First-principles data

Compound & Symmetry & System & experiment & Functional & Volume [Å3/atom] \\
\hline
smithsonite (ZnCO$_3$) & No. 167 & - & volume 9.39 Å³/atom (diffraction) & PET-OMAD-S (machine-learned potential) & 9.3 \\
Sr$_2$PBr & No. 166 & - & - & DFT-PBEsol & 30.8 \\
hexagonal diamond Si & No. 194 & +1% uniaxial strain along [11-20] & unstrained Si (Fd-3m): volume 20.02 Å³/atom (300 K, diffraction) & SCC-DFTB (tight binding) & 20.5 \\
PbSb$_2$O$_6$ & No. 162 & - & volume 14.54 Å³/atom (diffraction) & DFT-PBE & 15.3 \\